{"formula": "B1 lead sulphide", "case": "at 2 GPa", "xc": "SCAN", "volume [Å³/atom]": 25.5, "measured": "PbS (Fm-3m) at ambient pressure: volume 25.91 Å³/atom (150 K, diffraction)"}
{"formula": "silicon(IV) oxide", "sg": "P6222", "case": "-3% biaxial strain in the (11-20) plane", "xc": "BKS (force field)", "energy relative to the unstrained cell [meV/atom]": 17.50, "mean in-plane stress, positive in tension [GPa]": -6.628}
{"formula": "barium fluorohydride", "sg": "F-43m", "xc": "GGA-PBEsol", "static permittivity": 9.1}
{"formula": "rock-salt YAs", "sg": "Fm-3m", "case": "at 1.5 GPa", "xc": "GGA-PBEsol", "density of states within about 0.2 eV of the Fermi level [states/eV per atom]": 0.118}
{"formula": "Hf2ZrNbO8", "sg": "Amm2", "case": "-0.75% uniaxial strain along [100]", "xc": "GGA-PBEsol", "lattice constant a [Å]": 3.533, "lattice constant b [Å]": 7.157, "lattice constant c [Å]": 10.21, "density [g/cm³]": 8.604, "mean distance to the nearest neighbour [Å]": 2.055, "shortest distance from Zr to its first shell of neighbours [Å]": 2.070}
{"formula": "BaSb2", "sg": "P6/mmm", "xc": "PET-MAD-S 1.6 (machine-learned potential)", "remark": "without LO-TO splitting", "top optical phonon [cm-1]": 103}
{"formula": "WSeTe", "case": "nanosheet, +0.5% biaxial strain in its plane", "xc": "LDA", "energy relative to the unstrained cell [meV/atom]": 0.393, "mean in-plane stress, positive in tension [N/m]": 0.648}
{"formula": "Fe5CuSe6", "sg": "R-3", "case": "on the lattice of Mn5CuSe6", "xc": "GGA-PBE", "mean distance to the nearest neighbour [Å]": 2.528, "mean distance from the Fe site to its 8 nearest neighbours [Å]": 2.725}
{"formula": "Ca2SnSb", "sg": "Amm2", "xc": "PET-OMAD-S (machine-learned potential)", "shear modulus (Hill average) [GPa]": 19.99, "Young's modulus (Hill average) [GPa]": 51.41, "Poisson's ratio (Hill average)": 0.286, "longitudinal speed of sound in a polycrystal [km/s]": 3.795, "transverse speed of sound in a polycrystal [km/s]": 2.078, "elastic Debye temperature [K]": 225.2}
{"formula": "Sr2InSbO6", "sg": "P4/mmm", "xc": "GGA-PBEsol", "lowest optical phonon at the zone centre (negative if imaginary) [cm⁻¹]": 29.16}
{"formula": "Rb5CuSe3", "sg": "P-62m", "case": "+1% biaxial strain in the (11-20) plane", "xc": "PET-OMat-S (machine-learned potential)", "lowest optical phonon at the zone centre (negative if imaginary) [cm⁻¹]": 25.96}
{"formula": "K2CuAs", "sg": "Cmcm", "xc": "r²SCAN", "calculated smallest direct gap [eV]": 1.494}
{"formula": "K3CuCr2O8", "sg": "P-3m1", "xc": "PBE+U", "remark": "doubtful", "mean electron mass [m_e]": 3.40}
{"formula": "AlV", "sg": "P-6m2", "xc": "MACE-MPA-0 (machine-learned potential)", "volume [Å³/atom]": 14.6}
{"formula": "Ir2Ni2SiGe3", "sg": "Pm", "case": "at 12 GPa", "xc": "AM05", "volume [Å³/atom]": 13.1}
{"formula": "rhombohedral chromic chloride", "xc": "LDA", "net moment [μB/atom]": 0.00, "measured": "saturation moment per atom 0.75 μB (rhombohedral low-temperature phase, in a saturating field, 2 K, magnetization)"}
{"formula": "rhombohedral Sb", "sg": "R-3m", "case": "at 1.5 GPa", "xc": "PET-OMat-S (machine-learned potential)", "remark": "without LO-TO splitting", "top optical phonon [cm-1]": 158, "measured": "Sb (R-3m): highest zone-centre phonon 150 cm⁻¹ (at room temperature, by Raman spectroscopy, on crystalline antimony of 99.999% purity)"}
{"formula": "purple plague (gold dialuminide)", "case": "+1.5% uniaxial strain along [001], other dimensions held", "xc": "PET-OMat-S (machine-learned potential)", "energy relative to the unstrained cell [meV/atom]": 0.645, "uniaxial stress, positive in tension [GPa]": 0.690}
{"formula": "HfVSe4", "case": "sheet, +0.5% uniaxial strain along a shortest lattice vector", "xc": "GGA-PBE", "density of states within about 0.2 eV of the Fermi level [states/eV per atom]": 0.400, "spin polarisation near the Fermi level [%]": 76.06, "largest spin moment on one atom [μB]": 1.525}
{"formula": "MoHg7", "sg": "Fm-3m", "xc": "PET-OMat-S (machine-learned potential)", "bulk modulus [GPa]": 78}
{"formula": "Zr2Ni8AgGa", "sg": "R3m", "case": "-1% biaxial strain in the (0001) plane", "xc": "GGA-PBE", "lattice constant a [Å]": 4.781, "lattice constant c [Å]": 23.78, "density [g/cm³]": 8.779, "mean distance to the nearest neighbour [Å]": 2.521, "shortest distance from Zr to its first shell of neighbours [Å]": 2.790, "longest distance from Zr to its first shell of neighbours [Å]": 2.963}
{"formula": "WPtPd", "sg": "Imm2", "case": "-1.2% biaxial strain in the (001) plane", "xc": "GGA-PBEsol", "lattice constant a [Å]": 2.723, "lattice constant b [Å]": 3.874, "lattice constant c [Å]": 8.276, "density [g/cm³]": 18.46, "mean distance to the nearest neighbour [Å]": 2.714, "shortest distance from W to its first shell of neighbours [Å]": 2.722}
{"formula": "LuFe4B", "sg": "P6/mmm", "xc": "GGA-PBE", "net moment [μB/atom]": 1.27, "measured": "saturation moment per atom 0.87 μB (CeCo4B type, 4.2 K)"}
{"formula": "In2Os2O7", "sg": "Fd-3m", "case": "on the lattice of Bi2Os2O7", "xc": "r²SCAN", "mean distance to the nearest neighbour [Å]": 2.090, "mean distance from the In site to its 2 nearest neighbours [Å]": 2.247}